First-principles data

wurtzite GaN, -3% biaxial strain in the (11-20) plane | GGA-PBE | lowest optical phonon at the zone centre (negative if imaginary): 132.2 cm⁻¹
C2N4Nb3Ta3 in Cm, #8, +1% biaxial strain in the (001) plane | r2SCAN meta-GGA | density of states within about 0.4 eV of the Fermi level: 0.325 states/eV per atom
Li2NbO6Ta in C2/c, #15 | PW91 (remark: doubtful) | electron effective mass: 3.27 electron masses
C5Hf2Nb2V in R3m, #160, at 1.5 GPa | GGA-PBEsol | lattice constant a: 3.149 Å | lattice constant c: 38.28 Å | density: 9.907 g/cm³ | mean distance to the nearest neighbour: 2.205 Å | shortest distance from V to its first shell of neighbours: 2.129 Å | longest distance from V to its first shell of neighbours: 2.148 Å
BCu2GaS4 in I-4, #82 | MACE-MPA-0+D3(BJ) (machine-learned potential) | bulk modulus: 99 GPa
NbRu in R-3m, #166 | GGA-PBEsol | volume: 15.5 Å³ per atom; vs expt.: NbRu (P4/mmm): volume 15.88 Å³/atom (diffraction)
zinc-blende GaSb in F-43m, on the lattice of AlSb | HSE06 hybrid DFT | calculated smallest direct gap: 0.609 eV; vs expt.: unstrained GaSb (zincblende, F-43m): band gap 0.67 eV (300 K)
ReSe4Sn in P3m1, #156 | rev-vdW-DF2 | magnetic moment: 0.15 μB per atom